Crystal, Symmetry, System, experimental value, Method, Remark, Result
Föppl-structure Li2O2, -, -, -, "Boltzmann transport at a constant relaxation time (r2SCAN's bands fitted to HSE06's, with spin-orbit coupling)", -, "m*_cond (p = 10²¹ cm⁻³, T = 600 K) 3.43 m0; S (p-type, 10²¹ cm⁻³, 600 K, constant τ) 253.7 uV/K; thermoelectric power factor (PF) anisotropy ratio, best/worst axis, with electron doping optimized for the best axis (T = 600 K) 7.6; ratio of the maximum p-type power factor along the best axis to the worst-axis power factor at the same carrier concentration and 600 K 1.0; Nv*K* at 600 K for an electron density of 10²¹ cm⁻³ 1.7; Nv*K* (p = 10²¹ cm⁻³, T = 600 K) 3.3"
MgTe, F-43m, -, -, "a photodiode's simulation (drift-diffusion, with HSE06's gap and AMSET on r2SCAN's bands)", -, photodiode cut-off frequency 7.14 GHz; product of 3 dB bandwidth and QE 7.14 GHz; saturation current density J_sat 279.1 A/cm²; quantum efficiency at a wavelength of 193 nm 100 %
Ti6C5, C2/m, -, -, r²SCAN, -, ΔEf -1.0 eV per atom
Sr2CaWO6, Pmmn, -, "Sr2CaWO6 (P21/c): highest zone-centre phonon 818 cm⁻¹ (powder, Raman)", r2SCANh, without LO-TO splitting, highest phonon wavenumber at q = 0 (without LO–TO splitting) 890 1/cm
tetragonal LiFeP, "P4/nmm, No. 129", -, -, rev-vdW-DF2, -, theoretical band gap 0.0 eV
(10-1)-oriented monoclinic Hf3ZrN2 surface, "C2/m, No. 12", -, -, r²SCAN, -, vacuum work function 3.9 eV
tetragonal HgTeSe2, "P42/ncm, No. 138", -, -, HSE, without spin-orbit coupling, theoretical band gap 0.0 eV
tetragonal TlPb4Se5, "I4/m, No. 87", start: r²SCAN, -, G0W0 from r2SCAN, -, "τh at 2 eV (G₀W₀) 3.7 fs; inelastic scattering length of holes at 2 eV in the G0W0 approximation 2.3 nm; electron λ_inel (5 eV, G₀W₀) 1.99 nm"
tetragonal Co3Ni4, "I4/mmm, No. 139", -, -, r²SCAN, -, G 104 GPa; modulus of elasticity 271 GPa
orthorhombic FeCoNi3, "Cmcm, No. 63", -, -, OFR2, -, density 9.10 g cm⁻³; density of states at the Fermi energy 0.73 per eV per atom
monoclinic Cu2ZnSiSe2S2, "C2, No. 5", -, -, DD-r2SCANH with spin-orbit coupling, -, Eg^dir − Eg (DD-r2SCANH) 0.00 eV
orthorhombic Ca2CdAs2, "Cmc21, No. 36", -, -, "r2SCAN with the gap of HSE06, with independent particles", -, largest principal refractive index in the long-wavelength limit 3.10; single-oscillator energy E0 3.7 eV
zinc-blende ZnS, F-43m, "temperature: 600, bands: hse06, carriers: electrons, doping: 19", -, r2SCAN's bands fitted to HSE06's (with spin-orbit coupling), -, Eg of the adopted band structure in HSE06 with spin-orbit interaction 3.41 eV
tetragonal Ag2BeSiTe4, "I-4, No. 82", -, -, HSE06+D3, -, volume per atom 27 Å³/atom
triclinic Zr8SnSi7, "P-1, No. 2", -, -, "r2SCAN, quasi-harmonic to first order", -, "average linear CTE at 300 K (r2SCAN) 7.9 ppm/K; mean αL (r²SCAN, 300–1000 K) 8.57 ppm/K; thermodynamic Gruneisen parameter γth at T = 300 K from the r2SCAN meta-GGA 1.61; (∂P/∂T)_V at 300 K (r2SCAN) 3.26 MPa/K"
Bi2Sb2Te3Se3, R3m, "plane: (1 0 1), donors: 5, acceptors: 5, bias: 0.3, share: 40", -, HSE06's form (at 40% exact exchange) with spin-orbit coupling, -, theoretical smallest vertical gap relative to the band gap Eg 0.00 eV; n-region electron density-of-states mass mde 0.26 m0
rhombohedral Pb2TeS, "R-3m, No. 166", "temperature: 600, bands: hse06, doping: 20", -, "Boltzmann transport at a constant relaxation time (r2SCAN's bands fitted to HSE06's, with spin-orbit coupling)", -, "Seebeck coefficient at 600 K and a hole concentration of 10²⁰ cm⁻³ in the constant relaxation time approximation 147 uV/K; inertial (conductivity) effective mass at 600 K with 10²⁰ holes/cm³ 0.21 m0; p-type Fermi surface complexity factor Nv*K* at 10²⁰ cm⁻³ and 600 K 5.3; p-type PF_max (600 K, τ = 10 fs) 69.1 μW/(cm K²); p-type PF_max (best axis, 600 K, τ = 10 fs) 71.3 μW/(cm K²); ratio of the maximum p-type power factor along the best axis to the worst-axis power factor at the same carrier concentration and 600 K 1.1"
epsilon-InSe, "P-6m2, No. 187", -, -, r2SCAN+rVV10, -, maximum directional lattice thermal conductivity at 300 K from the Boltzmann transport equation with r2SCAN 11.48 W/m-K
cubic BaSrZrSnO6, "F-43m, No. 216", -, -, G0W0 with spin-orbit coupling, -, theoretical band gap 6.5 eV
tetragonal Ag2CuAsSe4, "I-4, No. 82", -, -, Boltzmann equation in r2SCAN, -, mean relative phonon linewidth at 300 K (r2SCAN) 11.4 %
C40 TaSi2, "P6422, No. 181", -, -, "derived from Eliashberg theory (on r2SCAN's linear response, with PBEsol's spin-orbit correction)", -, thermodynamic critical field μ₀H_c(T = 0 K) 4 mT
triclinic Mn3(SeO3)4, "P-1, No. 2", -, -, r2SCAN+U+rVV10, the magnetic order is undecided, magnetization M 0.7 μB/atom
InGaS3, Cmc21, -, InGaS3 (P61): band gap 2.73 eV (imaging spectroscopic ellipsometry), HSE06+D3, -, theoretical direct gap Eg^dir 3.00 eV; theoretical band gap with SOC 2.85 eV; density 4.34 g cm⁻³; energy relative to competing phases -10 meV per atom
orthorhombic LaGaO3, "Pnma, No. 62", -, band gap 4.4 eV, HSE, -, theoretical band gap 5.5 eV
(112)-oriented orthorhombic HfNbAs surface, "Pnma, No. 62", -, -, r²SCAN, -, surface energy γ 1.9 J m-2
(111)-oriented tetragonal Ta2PtBe2 surface, "P4/mbm, No. 127", -, -, r²SCAN, -, surface energy γ 2.9 J m-2
(0001)-oriented trigonal ZrTiInN surface, "P-3m1, No. 164", -, -, r²SCAN, -, surface energy γ 1.9 J m-2
Si2BP, R3m, -, -, HSE, -, "minimum direct CB1–CB2 splitting near the CBM (HSE06, up to 5 eV) 0.35 eV"
rhombohedral ZnAl4As4S, "R3m, No. 160", -, -, r²SCAN, -, magnetization M 0.0 μB/atom
hexagonal PrNiP, "P63/mmc, No. 194", -, -, r²SCAN, -, ρph(300 K) along the best-conducting direction (r2SCAN) 39.85 μΩ·cm
orthorhombic MgGeN2, Pna21, -, -, r²SCAN, -, "κph,a (300 K, r2SCAN BTE) 62.63 W/m-K; b-axis κl at T = 300 K obtained by solving the BTE with the r²SCAN functional 66.15 W/m-K; c-axis phonon thermal conductivity κph at T = 300 K (Boltzmann transport equation, r²SCAN meta-GGA) 67.66 W/m-K; mean free path above which phonons carry half of the heat at 300 K (Boltzmann transport, r²SCAN) 281.6 nm; direction-averaged phonon thermal conductivity of the isotopically pure crystal at 300 K from the Boltzmann transport equation with r2SCAN 72.29 W/m-K; Γ_4ph/Γ_total of heat-carrying phonons at 300 K (r2SCAN, BTE) 1.9 %"
orthorhombic Ca2PrSi4, "Immm, No. 71", -, -, r²SCAN, -, ΔEf -0.6 eV per atom